* orthorhombic CSi2(100) slab in Imm2, thickness t = 4.8 Å: DFT-PBE E_surf 1.78 J/m²
* O1-nickel dioxide in P-3m1, sheet, layer count 2: DFT (LDA) E_vac − E_CBM 7.36 eV
* monoclinic MoSSe in Cm: DFT (LDA) calculated largest eigenvalue gap in the neighborhood of the Fermi level 0.671 eV, calculated gap between the highest occupied and lowest unoccupied levels 0.671 eV; vs lab value: MoSSe (P3m1): optical gap = 1.78 eV (film, 1 layer, 0 K, photoluminescence of the neutral exciton)
* monoclinic hafnium vanadium oxide HfVO4(001) slab in P2_1/c, thickness t = 5.1 Å: DFT-PBEsol E_vac − E_CBM 4.20 eV
* hexagonal niobium vanadium nitride Nb3VN4 in P-6m2: DFT-PBEsol DOS within ~0.4 eV of EF 0.289 states/eV per atom
* monoclinic HfZr2Se5Te in Cm, sheet, layer count 1: PBE+D3(BJ) ΔHf -1.15 eV per atom
* orthorhombic Nb2AsP(010) slab in Imm2, thickness t = 3.4 Å: DFT-PBEsol IP 4.92 eV
* NiAs-type PtSb(10-10) slab in P6_3/mmc, thickness t = 11.0 Å: vdW-DF-C09 DOS within ~0.2 eV of EF 0.473 states/eV per atom
* 3R-MoSe2 in R3m, sheet, 2 layers: TPSS (remark: doubtful) E_vac − E_CBM 4.00 eV
* monoclinic magnesium hafnium zirconium oxide Mg4HfZrO8 in C2/m, neutral Hf on the Mg site (4-fold site), 28-atom simulation cell, with respect to the elemental phases: DFT-PBEsol E_f 1.99 eV
* 1T-hafnium diselenide in P-3m1: rev-vdW-DF2 atomic volume 24.9 Å3/atom
* monoclinic HZO(010) slab in P2_1/m, thickness t = 7.2 Å: DFT-PBE (remark: doubtful: it includes the strain energy of another functional's geometry) E_surf 0.93 J/m²
* TiNbSi2 in Cmmm, (010) surface, 9.0 Å film: DFT (LDA) work function Φ 4.08 eV
* cubic magnesium cadmium oxide MgCd3O4 in Pm-3m: DFT-PBE DOS within ~0.4 eV of EF 0.026 states/eV per atom
* monoclinic Bi2Sb6SeSTe10 in Pm: PBE+D3(BJ) ΔHf -0.19 eV per atom
* tetragonal yttrium iridium cobalt silicide YIrCoSi2(100) slab in I-4m2, thickness t = 6.0 Å: DFT-PBE DOS within ~0.2 eV of EF 0.720 states/eV per atom
* cubic Ca6SiGeN2 in Fm-3m: DFT-PBEsol calculated electronic band gap 0.00 eV
* β-HgS in F-43m, (110) surface, 22.9 Å film: DFT-r2SCAN E_vac − E_CBM 5.41 eV
* tetragonal hafnium zirconium nitride HfZr2N3(110) slab in I4/mmm, thickness t = 9.2 Å: rev-vdW-DF2 (remark: doubtful: it includes the strain energy of another functional's geometry) E_surf 1.86 J/m²
* rhombohedral InAlNSb in R3m, neutral N-site vacancy, 28-atom supercell: DFT (LDA) largest displacement of a host atom 1.025 Å
* tetragonal aluminum gallium phosphide AlGa2P3 in I-4m2: DFT-PBEsol lattice constant a 3.854 Å, unit cell dimension c 16.33 Å
* Nb2WCN2 in Amm2, Sb substituting for Nb (next to 2 C and 4 N), 1 in 10: r2SCAN+SOC DOS within ~0.4 eV of EF 0.118 states/eV per atom
* MgZnO2 in P3m1, (11-20) surface, 4.9 Å film: PBE0@PBE calculated electronic band gap 4.76 eV; vs lab value: Mg0.5Zn0.5O (alloy): band gap = 4.5 eV (film, metastable solid solution)
* monoclinic Ge5Si in Cm, neutral Si on the Ge site (site 3 of 5), +1.5% biaxial strain in the (11-20) plane (cubic {110}), 24-atom supercell, Ge-rich conditions: revTPSS (remark: doubtful: it includes the strain energy of another functional's geometry) E_f -0.09 eV
* orthorhombic cesium triiodide(001) slab in Pnma, thickness t = 15.1 Å: DFT-PBE calculated minimum direct energy gap 1.952 eV; vs lab value: bulk CsI3 (Pnma): band gap = 1.79 eV (single crystal)
* Li2NbSbO6 in R3, neutral Nb vacancy, 40-atom cell: HSE06@PBE calculated largest eigenvalue gap in the neighborhood of the Fermi level 2.104 eV, calculated gap between the highest occupied and lowest unoccupied levels 0.662 eV, total spin magnetic moment of the cell 5 μB, max. atomic spin moment ms 0.402 μB
* cubic intermetallic ZrNi5 in F-43m, neutral Zr on the Ni site (16-fold site), 24-atom supercell: DFT-r2SCAN DOS within ~0.4 eV of EF 0.767 states/eV per atom
* trigonal Ag2Cr3Se4S2Te in P3: WC DOS within ~0.4 eV of EF 0.460 states/eV per atom, spin polarization ratio near the Fermi energy 69.14 %, max. atomic spin moment ms 0.684 μB
* trigonal LiCuClBr(11-20) slab in P3m1, thickness t = 7.8 Å: DFT-HSE06 calculated minimum direct energy gap 4.117 eV
* rhombohedral tantalum vanadium carbide TaVC2 in R-3m, W at the Ta position, 1 of 7 replaced: optB86b-vdW DOS within ~0.4 eV of EF 0.437 states/eV per atom
* hcp palladium(10-10) slab in P6_3/mmc, thickness t = 19.2 Å: DFT-PBE E_surf 1.34 J/m²; vs lab value: Pd (fcc, Fm-3m): mean surface energy = 2.1 J/m²
* cubic cadmium oxide(110) slab in F-43m, thickness t = 14.6 Å: PBE+D3(BJ) (remark: doubtful: it includes the strain energy of another functional's geometry) E_surf 0.92 J/m²; vs lab value: CdO (Fm-3m): mean surface energy = 0.5 J/m² (rough surface enthalpy from heat of dissolution of powder, heat of solution calorimetry)